Computed values

Compound  Symmetry  System  measured  Method  Remark  Result
Fe2CoNi  P4/mmm  biaxial ε∥ = +0.5%, (001) plane  -  PBEsol  -  magnetic moment 1.6 μB/atom
Ga4SbP4As  R3m  lattice parameters set to Ga4AlP4As values  -  PBEsol  -  electronic DOS in a window of about ±0.2 eV centered on the Fermi energy 0.310 states/eV per atom
YF3  Pm-3m  -  YF3 (Pnma): volume 11.96 Å³/atom (diffraction)  r2SCAN  -  V/N 21 Å³/atom
HfW2N3  P-3m1  -  -  r2SCAN  -  electronic DOS in a window of about ±0.2 eV centered on the Fermi energy 0.366 states/eV per atom
SrCo2B2O6  I-42m  -  -  PBE+U  -  a-axis lattice constant 9.149 Å; c lattice constant 6.909 Å
Re2AgGa  P4/mmm  -  -  PET-OMat-S (machine-learned potential)  -  V/N 15 Å³/atom
MoZrTaSe6  -  2D sheet  -  WC  doubtful  spin polarisation of the electronic states near the Fermi level -6.24 %
FeCo2Ni3  P2/m  -  -  MACE-MPA-0 (machine-learned potential)  -  lowest Γ-point phonon frequency excluding acoustic modes (imaginary reported as negative) 119.9 cm^-1
Pt3Ge2  Cmcm  +1.2% axial strain in the [010] direction  unstrained Pt3Ge2 (Pnma): volume 15.83 Å³/atom (diffraction)  SevenNet-0 (machine-learned potential)  -  V/N 17 Å³/atom
TiSe2  -  2D sheet, lattice parameters set to TaSe2 values  -  PBEsol  -  E_vac − EF 5.3 eV
HfO2  Pbca  biaxial ε∥ = +0.8%, (001) plane  -  PBE  doubtful  elastic strain energy 1.851 meV per atom
SnGeBi2Te5  R3m  -  -  rev-vdW-DF2  -  a-axis lattice constant 4.352 Å; c lattice constant 54.43 Å; ρ 6.960 g/cc; ⟨dNN⟩ 3.030 Å; minimum first-shell distance around Ge 2.879 Å; longest Ge–X distance (X = first-shell neighbor) 3.252 Å
Zn6S5Se  P-4m2  +3% uniaxial strain along [110]  -  r2SCAN  doubtful: it includes the strain energy of another functional's geometry  elastic strain energy 1.991 meV per atom
W6PtAg  Pm-3  -  -  PBEsol  -  electronic DOS in a window of about ±0.2 eV centered on the Fermi energy 0.847 states/eV per atom
AsF5  I4/m  biaxial ε∥ = +1.6%, (001) plane  -  r2SCAN+D4  -  elastic strain energy 0.467 meV per atom; mean in-plane normal stress in the tension-positive convention 0.347 GPa
InBPSb  R3m  under 6 GPa  -  r2SCAN  without LO-TO splitting  maximum zone-center phonon frequency (no LO-TO splitting) 722 cm^-1